DFT results

SrScCoRuAg (space group P2_1/m, monoclinic) was studied in r²SCAN, where its ΔE_f equals -0.24 eV/atom. Sc4B3Bi (space group Cm, monoclinic) was studied in r²SCAN, where its ΔE_f equals -0.70 eV/atom. magnesium carbodiimide (space group Cmcm, orthorhombic) (spin polarisation off) was studied in r2SCAN+rVV10, where its ΔE_f equals -0.74 eV/atom. In experiments on MgCN2 (R-3m), the formation enthalpy is -60.3 kcal/mol (298 K). TiPtCu2 (space group Cm, monoclinic) was studied in r²SCAN, where its ΔE_f equals -0.50 eV/atom. Rb3SmSb2 (space group Ia-3, cubic) was studied in r2SCAN+rVV10, where its ΔE_f equals -0.75 eV/atom. Within HSE, SiSe2 (space group I-42d) is found to have a ΔE_f of -0.52 eV/atom. As measured, SiSe2 (Ibam) has a formation enthalpy of -180 kJ/mol, or -0.61 eV/atom (298 K, thermochemical tables). Within r²SCAN, Be2GeON2 (space group I-4m2, tetragonal) is found to have a ΔE_f of -1.45 eV/atom. MgNb (space group P4/nmm) was studied in r²SCAN, where its ΔE_f equals 0.02 eV/atom. Within r²SCAN, CoNiAs (space group Cmcm, orthorhombic) is found to have a ΔE_f of -0.01 eV/atom. Within r²SCAN, GdInO2 (space group P-3m1) is found to have a ΔE_f of -2.63 eV/atom. ordered FeGa1.5Al2.5 (space group Pc, monoclinic) was studied in r²SCAN, where its ΔE_f equals -0.05 eV/atom. CoAlO3 (space group R3c, rhombohedral) was studied in r2SCAN+U, where its ΔE_f equals -2.29 eV/atom. Within r2SCAN+rVV10, B2As (space group C2/m) is found to have a ΔE_f of -0.15 eV/atom. Ni3InIO8 (space group R-3m, rhombohedral) was studied in r2SCAN+U, where its ΔE_f equals -0.92 eV/atom. Within r2SCAN+rVV10, NiScAlS4 (space group Imma, orthorhombic) is found to have a ΔE_f of -1.34 eV/atom. Within r²SCAN, Bi2UO6 (space group Immm) is found to have a ΔE_f of -2.18 eV/atom.